Task: estimate the r²SCAN result for monoclinic BeO6V2 [C2].
Answer: volume 13.9 Å³ per atom

Task: estimate the r²SCAN result for tetragonal BeRu3 [P4/nmm].
Answer: volume 12.1 Å³ per atom

Q: What does r²SCAN give for KYGe4 [P-3m1]?
A: The volume is 24.7 Å³ per atom.

Q: What does r2SCAN+rVV10 give for rhombohedral GaIY [R-3m]?
A: The volume is 28.8 Å³ per atom.

Q: What does r²SCAN give for trigonal CoGe2H6Mg6 [P-3m1]?
A: The volume is 12.8 Å³ per atom.

Q: What does r²SCAN give for tetragonal Bi2CsIr2 [I4/mmm]?
A: The volume is 29.3 Å³ per atom.

Q: What does GGA-PBEsol give for NaPb4S5 [I4/m]?
A: The volume is 24.5 Å³ per atom.

Task: estimate the r²SCAN result for monoclinic sodium metaborate [P2_1/c].
Answer: volume 12.8 Å³ per atom
Measurements on NaBO2 (R-3c) find a volume of 11.08 Å³/atom (diffraction).

Q: What does r²SCAN give for tetragonal BIrNa [P4/nmm]?
A: The volume is 20.9 Å³ per atom.

Task: estimate the r²SCAN result for reidite (zirconium(IV) silicate).
Answer: volume 9.9 Å³ per atom
When it is measured, the volume is 9.81 Å³/atom (diffraction).

Q: What does r²SCAN give for tetragonal InNaPt2 [I4/mmm]?
A: The volume is 16.9 Å³ per atom.

Task: estimate the r²SCAN result for orthorhombic B2Mo2Os [Pnnm].
Answer: volume 11.1 Å³ per atom

Q: What does r²SCAN give for Si12O23 [P21]?
A: The volume is 14.3 Å³ per atom.

Task: estimate the r²SCAN result for CuAu-ordered copper thiogallate.
Answer: volume 18.6 Å³ per atom
As measured, CuGaS2 (I-42d) has a volume of 18.72 Å³/atom (diffraction).

Q: What does r²SCAN give for Pd2Al [Pnma]?
A: The volume is 14.3 Å³ per atom.

Task: estimate the r²SCAN result for rhombohedral OsSbZr14 [R-3m].
Answer: volume 22.3 Å³ per atom

Q: What does r2SCAN+D4 give for RhSe3 [C2/m]?
A: The volume is 23.4 Å³ per atom.

Task: estimate the r2SCAN+D4 result for ScSbO3 [R-3].
Answer: volume 16.2 Å³ per atom

Task: estimate the r²SCAN result for Cs4Cu2PdS6 [C2/m].
Answer: volume 32.2 Å³ per atom

Task: estimate the r2SCAN+rVV10 result for trigonal Al4BaO7 [P-31c].
Answer: volume 11.5 Å³ per atom

Q: What does r²SCAN give for rhombohedral strontium silicofluoride [R-3]?
A: The volume is 13.7 Å³ per atom.

Task: estimate the r²SCAN result for RbNa3Mg4F12 [Im-3].
Answer: volume 11.8 Å³ per atom

Q: What does r²SCAN give for monoclinic BiK3O4 [P2/c]?
A: The volume is 17.3 Å³ per atom.
Experiment gives BiK3O4 (P-1) a volume of 18.71 Å³/atom (diffraction).

Q: What does r²SCAN give for cubic AlNb2Pt [Fm-3m]?
A: The volume is 16.9 Å³ per atom.